Calculated properties

Task: estimate the r2SCAN with spin–orbit coupling result for K2PO4 (space group P21/c).
Answer: SOC-corrected r2SCAN band gap 4.30 eV

Q: What does r2SCAN with spin–orbit coupling give for NaLa3GeS7 (space group P63)?
A: The SOC-corrected r2SCAN band gap is 2.39 eV.

Task: estimate the r2SCAN with spin–orbit coupling result for Ba3Al2N4 (space group C2/c).
Answer: SOC-corrected r2SCAN band gap 1.63 eV

Q: What does r2SCAN with spin–orbit coupling give for CdSbO2I (space group P21/m)?
A: The SOC-corrected r2SCAN band gap is 1.77 eV.

Task: estimate the r2SCAN with spin–orbit coupling result for C10H8CdCl2N2 (space group C2/c).
Answer: SOC-corrected r2SCAN band gap 3.06 eV

Task: estimate the r2SCAN with spin–orbit coupling result for CeHf7O16 (space group P1).
Answer: SOC-corrected r2SCAN band gap 2.04 eV

Q: What does r2SCAN with spin–orbit coupling give for KH2PO3S (space group Cm)?
A: The SOC-corrected r2SCAN band gap is 5.26 eV.

Task: estimate the r2SCAN with spin–orbit coupling result for C6H8Cl8N4Pt (space group Pnnm).
Answer: SOC-corrected r2SCAN band gap 2.27 eV

Task: estimate the r2SCAN with spin–orbit coupling result for CsAg2PS4 (space group I222).
Answer: SOC-corrected r2SCAN band gap 1.77 eV

Q: What does r2SCAN with spin–orbit coupling give for MgTiN2 (space group R-3m)?
A: The SOC-corrected r2SCAN band gap is 0.63 eV.

Q: What does r2SCAN with spin–orbit coupling give for Na5AgAs2 (space group P63/mmc)?
A: The SOC-corrected r2SCAN band gap is 0.68 eV.

Task: estimate the r2SCAN with spin–orbit coupling result for Na2HPO4 (disodium hydrogen phosphate) (space group P21).
Answer: SOC-corrected r2SCAN band gap 5.65 eV

Q: What does r2SCAN with spin–orbit coupling give for PdTeCl2 (space group P-1)?
A: The SOC-corrected r2SCAN band gap is 1.17 eV.

Task: estimate the r2SCAN with spin–orbit coupling result for Cs2KNp3O12 (space group R-3m).
Answer: SOC-corrected r2SCAN band gap 0.78 eV

Task: estimate the r2SCAN with spin–orbit coupling result for ordered Rb0.6Li0.4F (space group I4/mmm).
Answer: SOC-corrected r2SCAN band gap 6.95 eV

Task: estimate the r2SCAN with spin–orbit coupling result for CuRhSnSe4 (space group Imma).
Answer: SOC-corrected r2SCAN band gap 0.41 eV

Q: What does r2SCAN with spin–orbit coupling give for Li2BaSb2 (space group I4/mmm)?
A: The SOC-corrected r2SCAN band gap is 0.00 eV.

Task: estimate the r2SCAN with spin–orbit coupling result for Ga2AlTe3 (space group C2/m).
Answer: SOC-corrected r2SCAN band gap 1.54 eV

Task: estimate the r2SCAN with spin–orbit coupling result for Li6Ti2O7 (space group P-1).
Answer: SOC-corrected r2SCAN band gap 3.66 eV

Task: estimate the r2SCAN with spin–orbit coupling result for RbK5Cl6 (space group C2/m).
Answer: SOC-corrected r2SCAN band gap 5.82 eV

Q: What does r2SCAN with spin–orbit coupling give for Li2CaTiO4 (space group I-42m)?
A: The SOC-corrected r2SCAN band gap is 4.97 eV.

Task: estimate the r2SCAN with spin–orbit coupling result for Sr2LaTaN4 (space group Pmn21).
Answer: SOC-corrected r2SCAN band gap 2.14 eV

Q: What does r2SCAN with spin–orbit coupling give for BaSrGa4O8 (space group P-31m)?
A: The SOC-corrected r2SCAN band gap is 3.49 eV.

Q: What does r2SCAN with spin–orbit coupling give for SrS3 (strontium trisulfide) (space group Aea2)?
A: The SOC-corrected r2SCAN band gap is 1.28 eV.

Task: estimate the r2SCAN with spin–orbit coupling result for Rb2BaP4O12 (space group I-4).
Answer: SOC-corrected r2SCAN band gap 6.35 eV

Q: What does r2SCAN with spin–orbit coupling give for BaLa2ZnO5 (space group I4/mcm)?
A: The SOC-corrected r2SCAN band gap is 3.56 eV.
Experiment gives it an optical gap of 4.7 eV (roughly, from a Tauc plot for an indirect gap, at an unstated temperature, by diffuse reflectance, on a powder).

Task: estimate the r2SCAN with spin–orbit coupling result for Rb3La3HfS8 (space group R-3m).
Answer: SOC-corrected r2SCAN band gap 2.47 eV

Q: What does r2SCAN with spin–orbit coupling give for RbSrVS4 (space group P21/m)?
A: The SOC-corrected r2SCAN band gap is 1.69 eV.

Task: estimate the r2SCAN with spin–orbit coupling result for Sr4P2IBr (space group R-3m).
Answer: SOC-corrected r2SCAN band gap 1.82 eV

Task: estimate the r2SCAN with spin–orbit coupling result for ordered Mg0.5Zn0.5Se (space group P3m1).
Answer: SOC-corrected r2SCAN band gap 1.82 eV

Q: What does r2SCAN with spin–orbit coupling give for Y4Te3Se2S2 (space group C2/m)?
A: The SOC-corrected r2SCAN band gap is 1.57 eV.

Task: estimate the r2SCAN with spin–orbit coupling result for Rb3ThCl7 (space group Cm).
Answer: SOC-corrected r2SCAN band gap 4.34 eV